First-principles data

CuAu-ordered GaInP₂ was studied in DFT (PBEsol), where its V/N equals 22.6 A^3/atom.
Within rSCAN, MoSiB₄ (No. 191) (on the lattice of MoAlB4) is found to have a density of states N(E) averaged over approximately EF ± 0.2 eV of 0.482 states/eV per atom.
Within r2SCAN meta-GGA, LaPrSc2Pt4Zn2 (C222) is found to have a V/N of 20.7 A^3/atom.
Within r2SCAN meta-GGA, SnTi₆Te₂ (No. 189) is found to have a V/N of 18.9 A^3/atom.
zinc-blende indium antimonide (+3.6% uniaxial strain along [110]) was studied in DFT (PBEsol), where its energy relative to the unstrained structure equals 6.769 meV per atom and its axial stress under uniaxial loading (tensile positive) equals 1.910 GPa.
HfO2 (Pmn21) was studied in DFT-LDA (remark: doubtful: it includes the strain energy of another functional's geometry), where its E_form equals -3.86 eV/atom. As measured, HfO2 (monoclinic, P21/c) has a formation enthalpy of -1144.7 kJ/mol, or -3.9547 eV/atom (298 K).
GaSnCsF₆ (No. 1) (-3.6% uniaxial strain along [001]) was studied in DFT (PBEsol), where its lattice parameter a equals 5.669 Å, its cell parameter along the b axis equals 5.743 Å, its lattice parameter c equals 5.603 Å, its density equals 4.482 g/cc, its maximum first-shell F–neighbour separation r_max equals 2.209 Å and its mean lateral strain ε_lat equals 0.726 %.
orthorhombic silicon disulfide (-2.25% uniaxial strain along [010], other dimensions held) was studied in HSE06+BSE, where its binding energy of the lowest Q = 0 exciton equals 0.902 eV and its refractive index n at 589 nm with electron-hole interaction equals 2.254.
sodium thioarsenate (No. 31) was studied in HSE06 hybrid DFT (remark: doubtful), where its directional harmonic mean hole mass ⟨1/mh*⟩⁻¹ equals 2.567 mₑ.
Within DFT (PBEsol), BaSnF4 (Amm2) is found to have a directional harmonic mean hole mass ⟨1/mh*⟩⁻¹ of 2.074 mₑ, an arithmetic mean of the Voigt and Reuss shear moduli of 17.68 GPa, a VRH-averaged elastic modulus E of 46.67 GPa, a Poisson's ratio νH in the Hill approximation of 0.320 and a longitudinal sound velocity vl (polycrystalline) of 3.679 km s⁻¹.
zinc cyanamide (No. 122) (-1% uniaxial strain along [110]) was studied in DD-r2SCANH, where its computed Eg equals 6.09 eV. When unstrained ZnCN2 (I-42d) is measured, the band gap is 4.32 eV (indirect gap).
Within DFT (PBEsol), NaSbTe₂ (No. 99) is found to have a V/N of 30.6 A^3/atom.